Simulation summary

Formula, Symmetry, Method, V/N [Å^3/atom], experiment
Ca2ZnN2, "I4/mmm, tetragonal", DFT-r2SCAN, 15.9, volume 16.26 Å³/atom (diffraction)
HfIrPt, "Pnma, orthorhombic", DFT-r2SCAN, 16.4, -